crystal  space group  case  method  remark  energy of formation [eV per atom]  observed
LiHfCoGe  F-43m  -  MACE-MPA-0 (machine-learned potential)  -  -0.50  -
PbAs  C2/m, No. 12  -  HSE06  doubtful: it includes the strain energy of another functional's geometry  0.01  -
AlNi3Mn2S8  R-3m, No. 166  -  LDA  doubtful: it includes the strain energy of another functional's geometry  -0.57  -
YCa2SbO6  Fm-3m, No. 225  -  r2SCAN  -  -2.82  -
Al8P2As4BiSb  I-42m  -  PBEsol  -  -0.32  -
SiSe2  C222_1, No. 20  -  BEEF-vdW  -  -0.29  SiSe2 (Ibam): formation enthalpy -180 kJ/mol (298 K, thermochemical tables)
AgAuLa2Mg4  Amm2, No. 38  Amm2 configuration, 44% heteroatomic pairs  PET-OMat-S (machine-learned potential)  -  -0.39  -
Ni4CuCo3  P4/mmm, No. 123  -  SevenNet-0 (machine-learned potential)  -  0.07  -
NdLuO2  R-3m, No. 166  -  SevenNet-0 (machine-learned potential)  -  -2.92  -
Al6CoWTa  P2, No. 3  -  PBEsol  -  -0.13  -
beta1-UK2F6  -  -  r2SCAN  -  -3.67  -
TaNb5P6  Amm2  -  PET-OMat-S (machine-learned potential)  -  -0.98  -
AgCu  Pmma, No. 51  -  rSCAN  doubtful: it includes the strain energy of another functional's geometry  0.11  -
Sn2Ti3Hf  P-3m1, No. 164  -  rev-vdW-DF2  doubtful: it includes the strain energy of another functional's geometry  -0.29  -
AlCoPt  P-62m, No. 189  -  MACE-MPA-0 (machine-learned potential)  -  -0.44  -
CuAg2Sc3  P-3m1, No. 164  -  r2SCAN  -  -0.27  -
ZrLaN2  R-3m, No. 166  -  PET-MAD-S 1.6 (machine-learned potential)  -  -1.79  -
InLuO3  R3c, No. 161  -  HSE06  -  -2.62  -
Mn3Cr3Ge2  R32  -  RPA@r²SCAN  -  -0.10  -
Y6CSb2S3  C2/m, No. 12  -  MACE-MPA-0 (machine-learned potential)  -  -1.42  -
Fe2AgGa3  P4/mmm  spins ferromagnetic  RPA@PBEsol  doubtful: it includes the strain energy of another functional's geometry  -0.03  -
Mg6Hg2S7Se  P3m1, No. 156  -  HSE06  doubtful: it includes the strain energy of another functional's geometry  -1.20  -
CrNi2S4  I-42m, No. 121  -  rev-vdW-DF2  -  -0.58  -
Sn2PbCaO6  Pmm2, No. 25  -  r2SCAN  -  -1.99  -
AuYSi  P6_3/mmc, No. 194  -  OFR2  -  -0.89  -
InCuSc2O4  P-6m2  -  LDA  -  -2.70  -
AlGaS3  Pmm2  -  LDA  doubtful: it includes the strain energy of another functional's geometry  -0.94  -
benitoite-type BaSi4O9  -  -  r2SCAN  -  -3.14  -
WSnTe4  Cm  -  optB88-vdW  doubtful: it includes the strain energy of another functional's geometry  0.07  -
YPd2Bi  Pm-3m  -  r2SCAN  -  -0.65  -
Al2MgGeO6  P-3m1, No. 164  -  rev-vdW-DF2  -  -2.63  -
BaRu2SiP  I4mm  -  LDA  -  -0.83  -